Calculated properties

When K2HgSnSe4 (I-42m) is measured, the volume is 28.27 Å³/atom (diffraction).
Q: What does r²SCAN give for potassium mercury tin selenide (K2HgSnSe4) (I-42m, No. 121)?
A: The mean atomic volume is 29.1 Å3/atom.

Task: estimate the PET-MAD-S 1.6 (machine-learned potential) result for potassium lithium antimonide (K2LiSb) (R3m, No. 160).
Answer: mean atomic volume 33.5 Å3/atom

Task: estimate the HSE result for AgCu intermetallic (P4/nmm, No. 129).
Answer: mean density of states in a window of roughly ±0.2 eV centred on E_F 0.218 states/eV per atom

Task: estimate the LDA result for silver gallium scandium sulfide (Ag2GaScS4) (I-4, No. 82).
Answer: C33 97.14 GPa, C44 15.42 GPa, Poisson's ratio ν_H in the Hill approximation 0.419, polycrystalline longitudinal sound velocity 4.640 km/s, S-wave velocity of the polycrystalline material 1.735 km/s and elastic-constant Debye temperature T_D 210.9 K

Task: estimate the r2SCAN+D3(BJ) result for Ba4SbAs3O14 (C2/m, No. 12).
Answer: calculated band gap 1.01 eV

Task: estimate the HSE result for K4H2ClBr (P2/m, No. 10).
Answer: calculated E_g (direct) 4.721 eV

Task: estimate the HSE result for Ba6ZrSe5S3 (Fmm2, No. 42).
Answer: calculated E_g (direct) 2.897 eV

As measured, CuGaO2 (Pna21) has an optical gap of 1.47 eV (at an unstated temperature, by diffuse reflectance, on a powder).
Q: What does MVS give for delafossite CuGaO2 (at 5 GPa)?
A: The calculated E_g (direct) is 2.357 eV.

Q: What does HSE give for tin hafnium fluoride (SnHfF6) (Fm-3m, No. 225)?
A: The calculated E_g (direct) is 5.840 eV.

Q: What does GGA-PBEsol give for Ga4Al2Sb3P3 (P3m1, No. 156)?
A: The C44 is 28.26 GPa, the Poisson's ratio ν_H in the Hill approximation is 0.261, the empirical Vickers hardness estimate is 5.406 GPa, the polycrystalline longitudinal sound velocity is 4.961 km/s, the S-wave velocity of the polycrystalline material is 2.823 km/s and the elastic-constant Debye temperature T_D is 322.2 K.

Q: What does TPSSh give for hafnium zirconium nickel sulfide (HfZrNiS4) (Cm, No. 8)?
A: The mean atomic volume is 19.0 Å3/atom.

Q: What does HSE give for HfRuCoAl (F-43m) (on the lattice of HfRuIrAl) (remark: doubtful)?
A: The calculated E_g (direct) is 0.535 eV.